Calculated properties

## Cs2S in I4/mcm
r2SCAN+rVV10 results
atomic volume: 42 A^3/atom
lab value: Cs2S (Pnma): volume 39.93 Å³/atom (diffraction)

## Gd2CrMo2O12 in Pba2
HSE results
theoretical electronic band gap: 4.1 eV

## ThSi in Fm-3m
r2SCAN+rVV10 results
incompressibility: 92 GPa

## Ta4Os4Ir4Zn3Al in P-43m
r²SCAN results
mass per unit volume: 17.30 g cm⁻³
energy relative to the most stable decomposition products: 58 meV per atom
cohesion energy: 6.80 eV/atom
N(EF): 0.63 per eV per atom

## Nb2AsSe2 in P63/mmc
r²SCAN results
ΔHf: -0.9 eV/atom

## VFePt2 in Pmmn
r²SCAN results
atomic volume: 14 A^3/atom

## Al2Ge2O7 in P-1, (010) slab
r²SCAN results
ionization energy: 7.7 eV

## Cd2ZnSe3 in Cc
HSE results
magnetic moment per atom: 0.0 μB/atom

## Sr10Sb2Te7 in R-3m
G₀W₀@r2SCAN (with r2SCAN's spin-orbit coupling added) results
minimum vertical band gap from one-shot GW with spin-orbit coupling: 2.33 eV
theoretical minimum direct gap minus fundamental gap from G0W0 with spin-orbit coupling: 0.35 eV

## V2W in P-3m1, (02-21) surface
r²SCAN results
work function φ: 4.2 eV

## Ag2GeSe2S in Cmc21
r2SCAN+rVV10 results
ΔHf: -0.2 eV/atom

## CaNi14FeO16 in Cmmm, neutral Ni vacancy defect
r2SCAN+U results
change in net magnetic moment per vacancy: 0.00 μ_B